We ran r2SCAN on trigonal BaMnPtO<sub>6</sub> (#149) and found that its formation enthalpy is -1.6 eV per atom.
When ZrTi2V2N5 (I4/mmm) is calculated with MACE-MPA-0 (machine-learned potential), the formation enthalpy is -1.4 eV per atom.
We ran r²SCAN+SOC on tetragonal LaTi<sub>2</sub>Ga<sub>4</sub> (#139) (remark: doubtful: it includes the strain energy of another functional's geometry) and found that its formation enthalpy is -0.5 eV per atom.
We ran r2SCAN on tetragonal CaAgCuSi<sub>2</sub> (#119) and found that its formation enthalpy is -0.3 eV per atom.
We ran SevenNet-0 (machine-learned potential) on orthorhombic ZrWGe (#62) (remark: doubtful: it relaxed to a cell whose proportions differ from the given one's by over 8%) and found that its formation enthalpy is -0.5 eV per atom.
When monoclinic Sn<sub>3</sub>AsTe<sub>2</sub> (#12) is calculated with r²SCAN+rVV10 (remark: doubtful: it includes the strain energy of another functional's geometry), the formation enthalpy is -0.2 eV per atom.
We ran r2SCAN on tetragonal TiMoSn (#139) and found that its formation enthalpy is -0.2 eV per atom.
When monoclinic Na<sub>2</sub>PdZnO<sub>4</sub> (#10) is calculated with LDA (remark: doubtful: it includes the strain energy of another functional's geometry), the formation enthalpy is -1.4 eV per atom.
We ran r²SCAN+D3(BJ) on rhombohedral Cu<sub>7</sub>Al<sub>6</sub> (#166) and found that its formation enthalpy is -0.2 eV per atom.
We ran HSE06 on tetragonal Pd<sub>3</sub>Cu<sub>2</sub> (#123) (remark: doubtful: it includes the strain energy of another functional's geometry) and found that its formation enthalpy is -0.2 eV per atom.
We ran HSE06 on tetragonal CaPdCuGa<sub>2</sub> (#119) (remark: doubtful: it includes the strain energy of another functional's geometry) and found that its formation enthalpy is -0.5 eV per atom.
We ran SCAN+rVV10 on hexagonal BaCaAs<sub>2</sub> (#189) (remark: doubtful: it includes the strain energy of another functional's geometry) and found that its formation enthalpy is -1.2 eV per atom.
When CdSnSCl2 (Cmcm) is calculated with r2SCAN (remark: doubtful: it includes the strain energy of another functional's geometry), the formation enthalpy is -1.0 eV per atom.
When Rb2TiCl4Br2 (I4/mmm) is calculated with SevenNet-0+D3(BJ) (machine-learned potential), the formation enthalpy is -1.9 eV per atom.
When monoclinic InGa<sub>3</sub>BNP<sub>4</sub> (#8) is calculated with PET-MAD-S 1.6 (machine-learned potential), the formation enthalpy is -0.3 eV per atom.
We ran r²SCAN+D3(BJ) on a sheet of Sb2Te3 (P-3m1) (1 layer) and found that its formation enthalpy is -0.1 eV per atom.
When rhombohedral CoPt<sub>3</sub>Ni<sub>3</sub> (#160) is calculated with PET-OMat-S (machine-learned potential), the formation enthalpy is 0.0 eV per atom.
When La5Au (P4/mmm) is calculated with optPBE-vdW (remark: doubtful: it includes the strain energy of another functional's geometry), the formation enthalpy is -0.3 eV per atom.
When triclinic SnPbCd<sub>2</sub>Br<sub>4</sub>I<sub>4</sub> (#2) is calculated with SevenNet-l3i5 (machine-learned potential) (remark: doubtful: it includes the strain energy of another functional's geometry), the formation enthalpy is -0.8 eV per atom.
We ran HSE06+D3(BJ) on rhombohedral WS<sub>2</sub> (remark: doubtful: it includes the strain energy of another functional's geometry) and found that its formation enthalpy is -1.0 eV per atom. Measurements on WS2 (P63/mmc) find a formation enthalpy of -0.896 eV/atom (298 K).
We ran r2SCAN on monoclinic GeS<sub>2</sub> (#14) (remark: doubtful: it includes the strain energy of another functional's geometry) and found that its formation enthalpy is -0.4 eV per atom. Experiment gives GeS2 (phase not stated) a formation enthalpy of -125.4 kJ/mol (298 K).
When γ-CsPbI3 (Pnma) is calculated with r²SCAN+D3(BJ) (remark: doubtful: it includes the strain energy of another functional's geometry), the formation enthalpy is -1.4 eV per atom. When it is measured, the formation enthalpy is -538.9 kJ/mol (solution calorimetry in DMSO).
We ran r²SCAN+D3(BJ)-ATM on tetragonal ScTaGa (#129) and found that its formation enthalpy is -0.5 eV per atom.
We ran r2SCAN on monoclinic CsRbK<sub>2</sub>Pt<sub>2</sub>Te<sub>4</sub> (#5) and found that its formation enthalpy is -1.0 eV per atom.